DFT results

crystal & space group & case & theory & remark & result & measured \\
\hline
C2 Ge7 Pb3 & Cm & - & DFT (PBEsol) & - & density of states within about 0.4 eV of the Fermi level 0.327 states/eV per atom & - \\
Bi2 Cd1 S4 & I-42d & - & PET-OMAD-S (machine-learned potential) & - & lowest optical phonon at the zone centre (negative if imaginary) 25.68 cm⁻¹ & - \\
Co1 O5 Sc1 Sr2 & Ima2 & - & r2SCAN meta-GGA & - & magnetic moment 0.00 μB per atom & - \\
Al1 In2 N3 & Cm & in the unit cell of Ga2AlN3 & r2SCAN meta-GGA & - & calculated band gap 1.58 eV & - \\
PAsO4 & Pnma & -2.4% biaxial strain in the (001) plane, other dimensions held & PBE+D3(BJ) & - & electron effective mass 1.10 electron masses & - \\
Hf1 S8 Ti2 Zr1 & P3m1 & under biaxial strain of +4.5% in the (0001) plane, other dimensions fixed & PET-MAD-S 1.6+D3(BJ) (machine-learned potential) & - & energy relative to the unstrained cell 40.92 meV/atom; mean in-plane stress, positive in tension 6.323 GPa & - \\
GaAlN2 & P3m1 & P3m1 order with 25% unlike pairs & PET-OMAD-S (machine-learned potential) & - & volume 10.9 Å³ per atom & - \\
Al3 As2 In1 P2 & Pm & - & GFN1-xTB (tight binding) & - & volume 22.6 Å³ per atom & - \\
Ba1 Mn1 O3 & R3m & (0001) plane strained biaxially by +1.5% & optB88-vdW & doubtful & hole mass (harmonic mean over directions) 3.431 m_e & - \\
LaYAl2O6 & P4/mmm & - & DFT-LDA & - & volume 10.1 Å³ per atom & - \\
Al1 Mn1 Pb1 & P4/nmm & - & SevenNet-l3i5 (machine-learned potential) & - & elastic constant C44 23.01 GPa; Poisson's ratio (Hill average) 0.173; longitudinal speed of sound in a polycrystal 3.029 km/s; transverse speed of sound in a polycrystal 1.905 km/s; elastic Debye temperature 236.5 K & - \\
B6 Co19 Lu5 & P6/mmm & - & DFT (PBE) & - & magnetic moment 0.50 μB per atom & - \\
I2 In1 Na1 O6 & Pc & (001) plane strained biaxially by -0.75% & DFT (PBEsol) & - & energy relative to the unstrained cell 0.700 meV/atom; mean in-plane stress, positive in tension -0.529 GPa & - \\
Pt1 Si1 & Pm-3m & P = 1.5 GPa & r2SCAN meta-GGA & without LO-TO splitting & highest zone-center phonon 90 cm⁻¹ & - \\
Hf2CoPt3Si4 & P-4m2 & +1.5% biaxial strain in the (001) plane & DFT (PBE) & - & volume 15.6 Å³ per atom & - \\
Al1 F5 Mn1 & Cmcm & NM calculation & DFT (PBEsol) & - & volume 11.1 Å³ per atom & Al1 F5 Mn1 (Cmcm): volume 12.03 Å³/atom (diffraction) \\
Lu2Ge2O5 & P-3m1 & at 8 GPa & DFT (PBE) & - & hole mass (harmonic mean over directions) 1.466 m_e & - \\
Ge1 Se4 Sn1 & - & 2D sheet, under an in-plane biaxial strain of -2.4% & PET-OMAD-S (machine-learned potential) & - & energy relative to the unstrained cell 12.78 meV/atom; mean in-plane stress, positive in tension -2.272 N/m & - \\
C2 Ta1 Ti1 & P4/mmm & +0.8% uniaxial deformation along [100] & DFT (PBEsol) & - & density of states within about 0.2 eV of the Fermi level 0.296 states/eV per atom; mean Fermi velocity 6.977 10⁵ m/s; energy relative to the unstrained cell 0.957 meV/atom; uniaxial stress, positive in tension 4.009 GPa & - \\
As1 B3 Ga1 N3 & Cm & - & rev-vdW-DF2 & - & shortest distance from N to its first shell of neighbours 1.426 Å; longest distance from N to its first shell of neighbours 1.583 Å & - \\
hexagonal InN & - & - & GFN1-xTB (tight binding) & - & bulk modulus 77 GPa & bulk modulus 125.5 GPa (wurtzite, fitted with unusually high pressure derivative 12.7, angle-dispersive X-ray diffraction) \\
Al1 As4 Ga3 & Amm2 & P = 4 GPa & GFN1-xTB (tight binding) & without LO-TO splitting & highest zone-center phonon 353 cm⁻¹ & - \\
Cu3Au-type Pt3In & - & (111) plane strained biaxially by +1.6% & DFT (PBE) & - & volume 17.0 Å³ per atom & unstrained Pt3In (Pm-3m): volume 15.86 Å³/atom (diffraction) \\
Fe2 Ni5 Pt1 & Pmmm & - & DFT (PBEsol) & - & lattice constant a 3.567 Å; lattice constant b 3.568 Å; lattice constant c 7.091 Å; density 11.05 g/cm³; mean distance to the nearest neighbour 2.477 Å; shortest distance from Fe to its first shell of neighbours 2.458 Å & - \\
Al6 Ru3 Ti1 & Amm2 & - & SevenNet-l3i5 (machine-learned potential) & - & volume 14.4 Å³ per atom & - \\
Pt1 S2 Se2 Sn1 & - & 2D sheet, under an in-plane biaxial strain of +2.4% & RPBE & doubtful: it includes the strain energy of another functional's geometry & energy relative to the unstrained cell 3.057 meV/atom & - \\
NbW2Mo & Pm & - & DFT (PBE) & without LO-TO splitting & highest zone-center phonon 250 cm⁻¹ & - \\
cubic NbN & - & - & DFT (PBEsol) & - & mean Fermi velocity 9.020 10⁵ m/s & - \\
C1 Ge2 Si4 Sn1 & P3m1 & P3m1 site ordering, fraction of unlike pairs = 31% & r2SCAN meta-GGA & - & calculated band gap 0.00 eV & - \\
hexagonal diamond (C) & - & - & DFT (PBEsol) & - & hole mass (harmonic mean over directions) 0.454 m_e & C (diamond, Fd-3m): hole mass 1.1 m_e (single crystal, 1e+16 carriers per cm³, 300 K, type IIb, p-type, optical) \\
Al4As3P & P-43m & - & PET-OMat-S+D3(BJ) (machine-learned potential) & - & Vickers hardness (empirical estimate) 6.189 GPa; longitudinal speed of sound in a polycrystal 6.186 km/s; transverse speed of sound in a polycrystal 3.465 km/s; elastic Debye temperature 409.1 K & - \\
InGa3PAs3 & Pm & - & DFT (PBEsol) & - & formation energy -0.28 eV per atom & - \\